First-principles data

spinel-type Fe₂AlO₄, +2.4% shear, axes [001] and [110] by DFT-PBEsol -> mean nearest-neighbour (NN) spacing 1.874 Å, minimum first-shell coordination distance d_min of Fe 2.065 Å, longest Fe bond length in the first coordination shell 2.076 Å
CsCl-type FeCo by MACE-MPA-0 (machine-learned potential) -> volume 11.7 Å³ per atom; vs lab value: volume 11.66 Å³/atom (diffraction)
TiO2 [P41212], at 6 GPa by DFT (LDA) -> ρ 4.117 g/cm3, mean nearest-neighbour (NN) spacing 1.901 Å, mean Ti-site bond distance (CN = 4) 1.901 Å; vs lab value: TiO2 (rutile, P42/mnm) at ambient pressure: density 4.3 g/cm³
TiTaWSi6 [P2] by SevenNet-l3i5 (machine-learned potential) -> ΔEf -0.46 eV per atom
MgZn3Te4 [I-42m], +1.6% uniaxial strain along [110] by DFT-PBEsol -> unit-cell parameter a 6.215 Å, lattice constant c 12.20 Å, ρ 5.153 g/cm3, mean nearest-neighbour (NN) spacing 2.651 Å, minimum first-shell coordination distance d_min of Te 2.628 Å, longest Te bond length in the first coordination shell 2.779 Å
RbGeI₃ (rubidium germanium iodide) [No. 11] by HSE06@PBE -> theoretical VBM–CBM gap 3.03 eV
Cs₄PdNiAs₄ [No. 12] by WC -> volume 31.7 Å³ per atom
Li₃PbC₂ [No. 44] by DFT-PBE -> electronic density of states near the Fermi level (within about 0.4 eV) 0.246 states/eV per atom
monoclinic lanthanum tantalate by DFT-PBE -> volume 14.0 Å³ per atom; vs lab value: volume 13.59 Å³/atom (diffraction)
LiFePO₄ (lithium iron phosphate) [No. 62], +1% biaxial strain parallel to (001), zero out-of-plane strain by PET-OMat-S (machine-learned potential) -> strain energy 1.386 meV per atom, mean in-plane normal stress in the tension-positive convention 2.027 GPa
V₂WMoTe₈ [No. 25] by rev-vdW-DF2 (remark: doubtful) -> electronic density of states near the Fermi level (within about 0.4 eV) 0.542 states/eV per atom
Si₅C₃Ge₂ [No. 160] by DFT (LDA) -> electronic density of states near the Fermi level (within about 0.2 eV) 0.210 states/eV per atom
LaBiSc₂O₆ [No. 164], in the unit cell of LaYSc₂O₆ by DFT-PBEsol -> mean nearest-neighbour (NN) spacing 2.091 Å, mean Bi-site bond distance (CN = 6) 2.354 Å
L12 TiPt₃, ε_biax = +1.2% in the (001) plane by MACE-MPA-0 (machine-learned potential) (remark: without LO-TO splitting) -> highest-frequency Γ mode without LO–TO splitting 180 1/cm
TiSiGe [No. 22] by DFT-PBEsol -> electronic density of states near the Fermi level (within about 0.2 eV) 0.365 states/eV per atom
Nb₂Ta₃ [No. 139] by optB88-vdW -> electronic density of states near the Fermi level (within about 0.2 eV) 1.441 states/eV per atom
Rb₂TlVO₄ [No. 11] by PBE+U -> theoretical gap between occupied and unoccupied bands at the sampled k-points (may overestimate the band gap, reported as 0 below 0.1 eV) 3.38 eV
ZrZn3 [Fm-3m] by DFT-PBE -> ρ 7.250 g/cm3, mean nearest-neighbour (NN) spacing 2.775 Å, unit-cell parameter a 6.409 Å, mean Zn-site bond distance (CN = 12) 2.918 Å
HfWSe₅ [No. 107], under 3 GPa by DFT-PBE -> unit-cell parameter a 6.863 Å, lattice constant c 11.10 Å, ρ 4.810 g/cm3, mean nearest-neighbour (NN) spacing 2.380 Å, minimum first-shell coordination distance d_min of W 2.293 Å, longest W bond length in the first coordination shell 2.412 Å
TaW [No. 166] by RPBE -> theoretical VBM–CBM gap 0.00 eV
cubic diamond (carbon) by DFT-PBE (remark: without LO-TO splitting) -> highest-frequency Γ mode without LO–TO splitting 1291 1/cm; vs lab value: highest zone-centre phonon 1332 cm⁻¹ (diamond, single crystal, T2g, Raman)
ZrTi₃Si₈ [No. 38], uniaxially strained by +1.6% along [010] by DFT (LDA) -> electronic density of states near the Fermi level (within about 0.4 eV) 0.314 states/eV per atom
Cd₃ZnO₄ [No. 2], ordered, space group Cm by PBE0 (remark: doubtful: it includes the strain energy of another functional's geometry) -> energy relative to the C2/m ordering 0.001 meV per atom
Ge₃SiO₈ [No. 148] by DFT (LDA) -> ΔEf -2.07 eV per atom